crystal & space group & system & theory & remark & result & measured \\
\hline
CdPdO2 & Pmna & - & PBE & - & unit-cell edge length a 5.553 Å; b-axis length 4.535 Å; length of lattice vector c 4.640 Å; theoretical density 7.129 g/cm^3; ⟨dNN⟩ 2.090 Å & - \\
ferroelectric lithium metatantalate & R3c, rhombohedral & (112̄0) in-plane biaxial strain of -1.2% & HSE06@PBE & - & theoretical band-gap energy 5.79 eV & unstrained LiTaO3 (R3c): band gap = 4.64 eV (optical absorption edge) \\
monoclinic VNb₂TaO₁₀ & Pm, monoclinic & (001) in-plane biaxial strain of -0.75% & PBEsol & - & volume 13.3 A^3/atom & - \\
tetragonal ordered Hf₀.₇₅Zr₀.₂₅O₂ & P4̄m2, tetragonal & +1.6% (100) biaxial strain, out-of-plane dimension fixed & BLYP & - & CBM effective mass 1.04 m0 & - \\
orthorhombic ordered Zr₀.₂₅Ti₀.₇₅Si₂ & C222, orthorhombic & - & r2SCAN+rVV10 & - & N(E) within ~0.4 eV of EF 0.317 states/eV per atom & - \\
quartz (silicon(IV) oxide) & P3₂21, trigonal & -3% strain applied along the [11̄00] axis & PBEsol & - & unit-cell edge length a 4.853 Å; length of lattice vector c 5.462 Å; theoretical density 2.642 g/cm^3; ⟨dNN⟩ 1.620 Å; shortest Si nearest-neighbour distance 1.619 Å; d_max from Si to its first coordination shell 1.625 Å & unstrained SiO2 (quartz, P3221): a = 4.91, c = 5.41 Å (powder, natural mineral in iron ore, XRD Rietveld refinement); unstrained SiO2 (β-quartz (low-temperature, trigonal), P3121): density = 2.651 g/cm³ (single crystal, 293 K) \\
HfCoGe2Si2 & R3m & -2% biaxial strain in the (11-20) plane & PBE & - & unit-cell edge length a 3.711 Å; length of lattice vector c 23.78 Å; theoretical density 7.567 g/cm^3; ⟨dNN⟩ 2.374 Å; shortest Si nearest-neighbour distance 2.212 Å; d_max from Si to its first coordination shell 2.709 Å & - \\
vacancy-ordered double perovskite Rb2SnCl6 & Fm-3m & +3% uniaxial strain along [110] & r2SCAN & without LO-TO splitting & highest Γ-point phonon frequency 309 cm^-1 & Rb2SnCl6 (Fm-3m): highest zone-centre phonon = 318 cm⁻¹ (at room temperature, by Raman spectroscopy, on small crystals) \\
tetragonal NbTiCa₂O₆ & P4/mmm, tetragonal & constrained to the Sr₂TiNbO₆ lattice & PBEsol & - & N(E) within ~0.2 eV of EF 0.205 states/eV per atom & - \\
tetragonal ordered Sr₀.₅Ca₀.₅HfO₃ & P4/mmm, tetragonal & - & TPSS & doubtful: it includes the strain energy of another functional's geometry & formation energy -3.37 eV atom⁻¹ & - \\
B1 lead monosulfide & - & +3.6% strain applied along the [111] axis & PBE & - & unit-cell edge length a 6.035 Å; theoretical density 7.240 g/cm^3; ⟨dNN⟩ 3.018 Å; shortest S nearest-neighbour distance 3.018 Å; d_max from S to its first coordination shell 3.018 Å; average strain perpendicular to the loading direction -1.144 % & unstrained PbS (cubic, Fm-3m): a = 5.936 Å (299 K); unstrained PbS (galena, Fm-3m): density = 7.58 g/cm³ (specific gravity) \\
1T-PtSe2 & P-3m1 & - & r2SCAN+rVV10 & without LO-TO splitting & highest Γ-point phonon frequency 227 cm^-1 & - \\
Sn2HfTiO6 & I4mm & - & SevenNet-0 (machine-learned potential) & without LO-TO splitting & highest Γ-point phonon frequency 800 cm^-1 & - \\
wurtzite zinc monoxide & P6₃mc, hexagonal & +2% strain applied along the [112̄0] axis & HSE06@PBE & - & theoretical smallest valence-to-conduction band gap at the same k-point 2.409 eV & unstrained ZnO (P63mc): band gap = 3.44 eV (0 K, direct) \\
monoclinic manganese thiophosphate (MnPS₃) & C2/m, monoclinic & +0.75% strain applied along the [010] axis & LDA+U & doubtful: the result may have an error that comes from the set-up or the analysis & maximum site-projected spin moment 4.347 μB & unstrained MnPS3 (monoclinic layered, antiferromagnetic, C2/m): ordered moment = 4.43 μB (for Mn, neutron powder diffraction) \\
zinc-blende ZnSe & - & - & LDA & without LO-TO splitting & highest Γ-point phonon frequency 221 cm^-1 & highest zone-centre phonon = 205 cm⁻¹ (zinc blende, powder, 300 K, Raman scattering) \\
hexagonal close-packed nickel & - & - & PET-OMat-S (machine-learned potential) & - & Debye temperature (elastic) 442.1 K & Ni (phase not stated): Debye temperature = 450 K (low temperature limit) \\
orthorhombic VTiO₄ & Pmc2₁, orthorhombic & (001) in-plane biaxial strain of +2% & PBE & - & N(E) within ~0.4 eV of EF 0.218 states/eV per atom; spin polarization near EF 76.32 %; maximum site-projected spin moment 1.015 μB; ΔE vs. the undeformed cell 6.573 meV atom⁻¹; average in-plane normal stress (+ tensile, − compressive) 3.467 GPa & - \\
Cd2SbBr & P3m1 & on the lattice of Cd2AsBr & PBEsol & doubtful & Fermi velocity averaged over the Fermi surface 5.126 10⁵ m/s & - \\
hexagonal Sn₄Fe₆EuGe₂ & P6/mmm, hexagonal & - & PBE+U & - & unit-cell edge length a 5.324 Å; length of lattice vector c 8.820 Å & - \\
Sc2CoRuO6 & C2/m & - & LDA & - & N(E) within ~0.2 eV of EF 0.519 states/eV per atom; spin polarization near EF -83.16 %; maximum site-projected spin moment 1.353 μB & - \\
PtTe2 & - & sheet & PBE & - & ⟨dNN⟩ 2.705 Å; thickness between the outermost atoms 2.780 Å; unit-cell edge length a 4.020 Å; avg. NN distance at the Te site (3 neighbors) 2.705 Å & - \\
ordered W₀.₅Mo₀.₅SSe & - & sheet, biaxial in-plane strain ε = +1.5% & PBE & - & E_vac − E_CBM 4.18 eV & - \\
rhombohedral MoSeTe & R3m, rhombohedral & - & PBE+D3(BJ) & - & CBM effective mass 0.49 m0 & - \\